First-principles data

Li2Ba2Pt12Ga3 (C2/m) (no spin) was studied in r2SCAN, where its computed band gap equals 0.00 eV.
alpha-aluminium oxyhydroxide was studied in r2SCAN+rVV10, where its computed least direct gap equals 6.63 eV.
Within r2SCAN, Sr2NiReO6 (I4/m) (remark: the magnetic order is undecided) is found to have a largest atomic moment of 1.68 μB, a magnetisation of 0.29 T, a size of the spin polarisation at Fermi level of 99 % and a lead of parallel spins over the best other order of 3 meV per magnetic atom.
Within r2SCAN+rVV10, Na4LiBi (R3m) is found to have a volume of 32.1 Å³ per atom.
Within HSE06, NaCuSe2 (I-4m2) is found to have a magnetic moment of 0.00 μB per atom.
Within r2SCAN, RbLaS2 (R-3m) is found to have a volume of 30.9 Å³ per atom. Experimentally, RbLaS2 (R-3m) has a volume of 30.54 Å³/atom (293 K, diffraction).
Within r2SCAN, PaOsB4 (Cmmm) is found to have a magnetic moment of 0.00 μB per atom.
Within HSEsol, Ca2SiSe4 (Fddd) is found to have a volume of 27.3 Å³ per atom.
Within r2SCAN+U+rVV10, Co3O4 (Fd-3m) is found to have a largest atomic moment of 2.44 μB, a magnetisation of 0.00 T and a lead of parallel spins over the best other order of -16 meV per magnetic atom. Experiment gives Co3O4 (Fd-3m) an ordered moment of 3.26 μB (for Co²⁺ on the tetrahedral site, at 4.2 K, by neutron diffraction).
Within r2SCAN, Cs3AuSn4 (P-4m2) is found to have a formation energy of -0.38 eV per atom.
Within r2SCAN+rVV10, Rb2Te2 (I4/mmm) is found to have a magnetic moment of 0.00 μB per atom.
manganese monoxide (MnO) (P63/mmc) was studied in r2SCAN+U, where its density equals 5.36 g/cm³. Measurements on MnO (cubic, Fm-3m) find a density of 5.37 g/cm³ (298 K).
Within rev-vdW-DF2, bismuth oxysulfide (Bi2O2S) (Pnnm) is found to have a volume of 17.9 Å³ per atom.
Within r2SCAN+rVV10, CsHgBO3 (P-6) is found to have a bulk modulus of 41 GPa.
Sc2MgPt2 (P4/mbm) was studied in r2SCAN, where its formation energy equals -1.08 eV per atom.
Within HSE06, Rb3CuSnO5 (P21/m) is found to have a computed band gap of 2.82 eV.